Calculated properties

1. HfSTe, nanosheet, in-plane ε_xx = ε_yy = +2.25%: PBE average nearest-neighbor distance 2.705 Å, thickness between the outermost atoms 3.335 Å, shortest bond length from Hf to its first coordination sphere 2.581 Å, longest Hf bond length in the first coordination shell 2.581 Å
2. rhombohedral GeBi2Te4 (R-3m): rev-vdW-DF2 m_h* (harmonic average over directions) 0.091 m_e
3. LuGaO3 (P63/mmc): PBE calculated bandgap 2.22 eV
4. orthorhombic Ga3Ni5Li2 (Cmcm): PBE largest on-site spin moment 0.000 μB
5. AuTe2I (Pmma), -3% biaxial strain in the (010) plane: PBE+D3(BJ) cell volume per atom 29.5 Å^3/atom [experiment: unstrained AuTe2I (Pmma): volume 30.24 Å³/atom (diffraction)]
6. rhombohedral ordered PbHf0.5Ti0.5O3 (R3m): SCAN m_h* (harmonic average over directions) 0.631 m_e
7. hexagonal RhCoAs (P-62m), under an applied pressure of 2 GPa: PBEsol calculated bandgap 0.00 eV
8. rhombohedral ReK2Cl3Br3 (R3m), sheared by +4.5% between the [0001] and [1-100] axes: PW91 magnetic moment per atom 0.33 μB per atom